Computed values

| formula | symmetry | case | method | remark | result | experiment |
|---|---|---|---|---|---|---|
| Sn2GeO6 | P2_1/c, no. 14 | (20-3) facet | r2SCAN+rVV10 | - | surface energy 1.71 J/m² | - |
| LiBa24Sb6I29 | Cm | (100) surface | r²SCAN | - | surface energy 0.11 J/m² | - |
| MgTa2O6 (magnesium tantalum oxide) | P321, no. 150 | - | r²SCAN | - | bulk modulus 208 GPa | MgTa2O6 (P42/mnm): bulk modulus 205.8 GPa (powder, high-pressure synchrotron X-ray diffraction) |
| LiCaLuMg3N4 | Pm | - | r2SCAN+U ΔSCF, scaled to measurement | - | estimated energy of Ce³⁺'s lowest 4f-5d absorption 1.59 eV | - |
| AmTe (americium telluride) | Fm-3m, no. 225 | - | r2SCAN+rVV10 | - | shear modulus 27 GPa; Young's modulus 68 GPa | - |
| Fe7N2 | C2221 | - | r²SCAN | - | density 7.24 g/cm³; energy above competing phases 81 meV/atom; cohesive energy 4.70 eV/atom; states at Fermi level 0.55 per eV per atom | - |
| pyrochlore Sm2Ge2O7 | - | - | HSE | 4f levels left out | calculated band gap 4.66 eV | - |
| MgBiTeI3 | P3m1, no. 156 | - | HSE | - | calculated least direct gap 2.34 eV; calculated band gap with spin-orbit coupling 0.88 eV | - |
| La5ThNbO12 (lanthanum thorium niobium oxide) | P1, no. 1 | - | r²SCAN | - | formation energy -3.69 eV per atom | - |
| CuCoO2 (copper cobalt oxide) | C2/m, no. 12 | (100) facet | r2SCAN+U | - | ionization potential 5.32 eV | - |
| beta-CuSCN | R3m, no. 160 | - | HSE | - | formation energy 0.13 eV per atom | - |
| intermetallic PtCd | P4/mmm, no. 123 | - | r²SCAN | - | shear modulus 54 GPa; Young's modulus 145 GPa | - |
| intermetallic BaOs4Al4 | P4/nmm, no. 129 | - | r²SCAN | - | shear modulus 46 GPa; Young's modulus 111 GPa | - |
| Lu6Nb2C7 | Fm-3m | - | r²SCAN | - | largest atomic moment 0.03 μB; magnetisation 0.05 T; size of the spin polarisation at Fermi level 51 % | - |
| CsZr2N3 (cesium zirconium nitride) | P-3m1, no. 164 | - | r²SCAN | - | shear modulus 75 GPa; Young's modulus 189 GPa | - |
| BeWO4 | F-43m | - | r²SCAN | - | electronic permittivity by r2SCAN 2.35 | - |